Computed values

crystal, symmetry, case, method, remark, result, measured
β-SbO2, C2/c, -, PET-OMAD-S+D3(BJ) (machine-learned potential), without LO-TO splitting, maximum zone-center phonon frequency (no LO-TO splitting) 754 cm⁻¹, -
CoNi2Si6, P-3m1, -1.5% biaxial strain in the (0001) plane, PET-OMat-S (machine-learned potential), -, average volume per atom 13 Å3/atom, -
α-LiH2N, I-4, -4.5% equibiaxial strain in (110), HSE06@PBE, -, computed lowest direct band-gap energy E_dir 5.203 eV, -
cubic PbTiO3, Pm-3m, -, DFT-PBE, -, average volume per atom 12 Å3/atom, "PbTiO3 (P4mm): volume = 12.66 Å³/atom (90 K, diffraction)"
Pb3SeO6, P2_1/m, -, rev-vdW-DF2, -, computed bandgap 2.0 eV, -
NiAuSn8, C222, +2% biaxial strain in the (001) plane, DFT-r2SCAN, doubtful, E(ε) − E(0) 7.216 meV atom⁻¹, -
Si4N4SO, Cm, -, SevenNet-0+D3(BJ) (machine-learned potential), -, modulus of rigidity (Hill average) 74.83 GPa; Hill-averaged Young's modulus 185.2 GPa; ν_VRH 0.238; polycrystalline longitudinal sound velocity 8.672 km s⁻¹; shear sound speed (polycrystalline) 5.087 km s⁻¹; elastic-constant Debye temperature TD 724.8 K, -
dhcp Al, P63/mmc, -, DFT-PBE, -, electronic density of states near the Fermi level (within about 0.2 eV) 0.411 states/eV per atom; average vF 13.02 10⁵ m/s, -